PET-MAD-S 1.6 (machine-learned potential) predicts that CuPt-ordered In2PAs (R3m) has a volume of 27.0 Å³/atom.

DFT-PBEsol predicts that Sr₃AgIn (Cmcm) has an electronic density of states near the Fermi level (within about 0.2 eV) of 0.835 states/eV per atom, a Hill shear modulus of 12.43 GPa, a modulus of elasticity (Hill average) of 31.73 GPa, a ν_VRH of 0.276, a v_L (polycrystal) of 2.933 km s⁻¹ and a v_t (polycrystal) of 1.632 km s⁻¹.

DFT-r2SCAN predicts that Br_Se in HfPtS₂Se₂ (P3̄m1) (1-in-8 replacement) has a maximum local spin moment of 0.102 μB.

PET-MAD-S 1.6 (machine-learned potential) predicts that Al substituting for Sc (site 2 of 3) in Sc5SeS5 (P-1) (1 in 15) has a substitution energy of 3.11 eV.

rev-vdW-DF2 predicts that Ti_Hf in HfZr₃STe₇ (P3m1) (1-in-4 replacement) has an electronic density of states near the Fermi level (within about 0.4 eV) of 0.304 states/eV per atom.

DFT-HSE06 predicts that Y₂Au₂Si₃ (P2₁/m) has an electronic density of states near the Fermi level (within about 0.4 eV) of 0.228 states/eV per atom.

BEEF-vdW gives I_S (site 1 of 3) in Li₅GaS₄ (P2₁/m) (1-in-16 replacement) a net spin magnetization integrated over the cell of 0.999 μB and a maximum local spin moment of 0.266 μB.

DFT-HSE06 predicts that Nb substituting for Ca in CaHf3N4 (P63/mmc) (1 in 6) has a substitution energy of 1.59 eV.

In the lab, CuC2NH2Br (P-1) shows a volume of 13.89 Å³/atom (120 K, diffraction). rVV10 predicts that CuC₂NH₂Br (P1̄) has a volume of 13.6 Å³/atom.

rev-vdW-DF2 gives a (110) film of HfAl (slab thickness of about 12 Å) an electronic density of states near the Fermi level (within about 0.2 eV) of 0.924 states/eV per atom.

DFT-HSE06 gives the (100) surface plane of ordered Sr₀.₂Ca₀.₈S (C2/m) (thickness t = 17.5 Å) a VBM depth below vacuum of 4.97 eV.

SCAN+rVV10 predicts that v_Sr× (site 2 of 3) in ordered Sr₀.₇₅Ca₀.₂₅Ag (P4/mmm) (calculated in a cell of 32 atoms) has an electronic density of states near the Fermi level (within about 0.4 eV) of 0.633 states/eV per atom.